TiIn$_{3}$ in I4/mmm | rev-vdW-DF2 | volume per atom: 21 Å³ per atom
V$_{5}$S$_{4}$ in I4/m | hybrid DFT (HSE06) | volume per atom: 14 Å³ per atom; vs experiment: volume 14.47 Å³/atom (diffraction)
Y$_{2}$CrN in R$\bar{3}$m, under biaxial strain of -1.5% in the (0001) plane | SevenNet-l3i5 (machine-learned potential) | volume per atom: 20 Å³ per atom
Li$_{3}$Ru in P6$_{3}$/mmc | DFT (PBEsol) | volume per atom: 13 Å³ per atom
La3AlO in Pm-3m | DFT (PBEsol) | volume per atom: 25 Å³ per atom
cinnabar mercury(II) telluride, under biaxial strain of -1% in the (11$\bar{2}$0) plane | AM05 | volume per atom: 28 Å³ per atom; vs experiment: unstrained HgTe (F-43m): volume 33.50 Å³/atom (diffraction)
HgZn$_{3}$STe$_{3}$ in P3m1, under biaxial strain of +1.6% in the (10$\bar{1}$0) plane | revPBE0 | volume per atom: 29 Å³ per atom
NiB in Cmcm | TM | volume per atom: 8 Å³ per atom; vs experiment: volume 8.02 Å³/atom (diffraction)
SrCaPt$_{3}$Zn in R3m | MACE-MPA-0 (machine-learned potential) | volume per atom: 20 Å³ per atom
Li$_{2}$AlIrO$_{4}$ in P2/m, under biaxial strain of +1% in the (100) plane | MACE-MPA-0 (machine-learned potential) | volume per atom: 9 Å³ per atom
HfSnS$_{3}$Se in Pm | HSE06+D3(BJ) | volume per atom: 23 Å³ per atom
Sc$_{6}$Ir$_{3}$NiPd$_{2}$ in Cmmm | TM | volume per atom: 17 Å³ per atom